{"compound": "Co2Cu2InAl", "space_group": "P-6m2", "method": "AM05", "calculated electronic band gap [eV]": 0.00}
{"compound": "ilmenite-type magnesium metagermanate", "method": "PBE0@PBE", "calculated electronic band gap [eV]": 6.49, "experiment": "MgGeO3 (Pbca): optical gap = 5.68 eV (polycrystal, 295 K, diffuse reflectance)"}
{"compound": "B1 cesium hydride", "method": "GW (G₀W₀@PBE)", "calculated electronic band gap [eV]": 4.17, "experiment": "band gap = 4.4 eV (at zero pressure)"}
{"compound": "manganese selenide", "space_group": "R-3m", "system": "biaxial ε∥ = +1%, (0001) plane", "method": "HSE06 hybrid DFT", "calculated electronic band gap [eV]": 2.57, "experiment": "unstrained MnSe (NaCl type, Fm-3m): band gap = 2.5 eV"}